DFT results

Formula	Space group	System	Functional	Remark	Result	experiment
K₂Ba₂BiSb	P4̄m2, #115	(100) biaxial strain, ε = -2.25%	r2SCAN	-	energy relative to the unstrained structure 5.320 meV per atom; avg. in-plane stress (+ = tension) -0.806 GPa	-
Cd₃SnS₂Se₂	Cmmm, #65	-	r2SCAN	-	formation energy from the elements -0.60 eV per atom	-
CoNiCu	I4mm, #107	-	HISS	-	lowest Γ-point phonon frequency excluding acoustic modes (imaginary reported as negative) 144.6 cm-1	-
KNaTa2O6	Fm-3m	-	MACE-MPA-0+D3(BJ) (machine-learned potential)	-	formation energy from the elements -2.86 eV per atom	-
AgCdAsO₄	I4̄, #82	fixed AgZnAsO₄ cell	HSE06	-	mean NN distance 1.855 Å; Cd-site bond length averaged over the 4 nearest neighbours 2.158 Å	-
ordered Mg₀.₅Cd₀.₂₅Zn₀.₂₅O	P4̄m2, #115	-	LDA	-	calculated minimum vertical band gap 1.441 eV	-
Be2CdS2Se	Cmc21	-	PET-OMat-S (machine-learned potential)	-	formation energy from the elements -0.84 eV per atom	-
KInO₂	R3m, #160	-	MACE-MPA-0 (machine-learned potential)	-	formation energy from the elements -1.68 eV per atom	-
YZn2Al	R-3m	-	HSEsol	-	calculated bandgap 0.00 eV	-
Pb₂CdS₂Se	P3̄m1, #164	-	r2SCAN	-	volume per atom 25.3 A^3/atom	-
cadmium diarsenide	I4₁22, #98	external pressure of 1.5 GPa	PBEsol	-	B0 53 GPa	-
BeZn₃S₂Se₂	Amm2, #38	-	r2SCAN	-	formation energy from the elements -0.93 eV per atom	-
potassium tungstate	I4̄2m, #121	-	HSE12	-	volume per atom 26.0 A^3/atom	K2WO4 (C2/m): volume = 18.36 Å³/atom (diffraction)
Ba₂V₃O₉	P2₁, #4	+0.75% strain applied along the [001] axis	PET-OMat-S (machine-learned potential)	-	energy relative to the unstrained structure 0.287 meV per atom; uniaxial stress σ (positive in tension) 0.771 GPa	-
YNi2Ge	R-3m	-	HSE06	-	formation energy from the elements -0.63 eV per atom	-
Ba₂MgInZn₂Ga₄	C222, #21	-	WC	-	volume per atom 23.1 A^3/atom	-
LiCaP	P-6m2	-	MS2	-	calculated bandgap 0.68 eV	-
dicalcium silicate	Fddd, #70	-	rigid-ion Morse (force field)	-	volume per atom 13.4 A^3/atom	Ca2SiO4 (P21/c): volume = 12.36 Å³/atom (diffraction)
ordered Cs₁.₅K₀.₅Se	P4̄m2, #115	-	r²SCAN-L	-	mh* (harmonic average over directions) 2.237 m_0	-
NaFeO₃	R3̄c, #167	-	HSE06	not the ground state	aggregate shear-wave velocity VS 4.175 km/s; Debye temperature ΘD from the average sound velocity 656.2 K	-
cadmium cyanamide	R3̄m, #166	shear strain of +1.2% between the [112̄0] and [11̄00] directions	r²SCAN+D3(BJ)	-	lowest Γ-point phonon frequency excluding acoustic modes (imaginary reported as negative) 198.9 cm-1; mean electronic dielectric constant ε∞ 4.152; mean long-wavelength refractive index 2.038	-
L10 manganese aluminum	-	+1% strain applied along the [100] axis	LDA	-	lowest Γ-point phonon frequency excluding acoustic modes (imaginary reported as negative) 318.0 cm-1	-
HfPd₂Ag	I4/mmm, #139	fixed HfPd₂Cu cell	PET-OMat-S (machine-learned potential)	-	lowest Γ-point phonon frequency excluding acoustic modes (imaginary reported as negative) 124.8 cm-1	-
FrBaF₃	R3c, #161	-	N12	-	volume per atom 25.1 A^3/atom	-
CoGeN₂	P6₃/mmc, #194	-	PBEsol	-	density of electronic states g(E) within roughly 0.2 eV on either side of the Fermi level 0.804 states/eV per atom	-
Hf₄RhCu	P4/mmm, #123	-	PBEsol	-	basal-plane resistivity scaling figure of merit (ρ0λ) 12.74 10⁻¹⁶ Ω m²; ρ × λ parallel to the c axis 27.95 10⁻¹⁶ Ω m²; Poisson's ratio νH in the Hill approximation 0.312; longitudinal wave speed cL in a polycrystal 4.109 km/s; aggregate shear-wave velocity VS 2.149 km/s; Debye temperature ΘD from the average sound velocity 272.1 K	-
Fe₂CoSi	F4̄3m, #216	fixed Fe₂CoGe cell	HSE06	doubtful: the run may have ended in a false, metastable or unconverged electronic or spin state	lowest Γ-point phonon frequency excluding acoustic modes (imaginary reported as negative) -392.9 cm-1	-
Ca₃ZnAl₃Cd₂	P6̄2m, #189	-	PBEsol	-	elastic tensor component C33 96.96 GPa; elastic tensor component C44 50.14 GPa; Poisson's ratio νH in the Hill approximation 0.218; longitudinal wave speed cL in a polycrystal 4.893 km/s; aggregate shear-wave velocity VS 2.938 km/s; Debye temperature ΘD from the average sound velocity 343.8 K	-
Na₂CdSTe	P3m1, #156	-	PBEsol	-	lowest Γ-point phonon frequency excluding acoustic modes (imaginary reported as negative) 76.10 cm-1; mean electronic dielectric constant ε∞ 6.158; mean long-wavelength refractive index 2.482	-
HfNb2Mo3	Cmmm	on the lattice of TaNb2Mo3	PBEsol	-	EPC constant λ 0.713; mean free path le of conduction electrons at 300 K 6.940 nm	-
ordered Fe₄CoSn₀.₅Ge₀.₅	I4/mmm, #139	-	HSE06	-	formation energy from the elements -0.01 eV per atom	-
silicon-III	-	(001) biaxial strain, ε = -1%	SCC-DFTB (tight binding)	-	calculated bandgap 0.00 eV	unstrained Si (Ia-3): band gap = 0.03 eV (far-infrared transmission)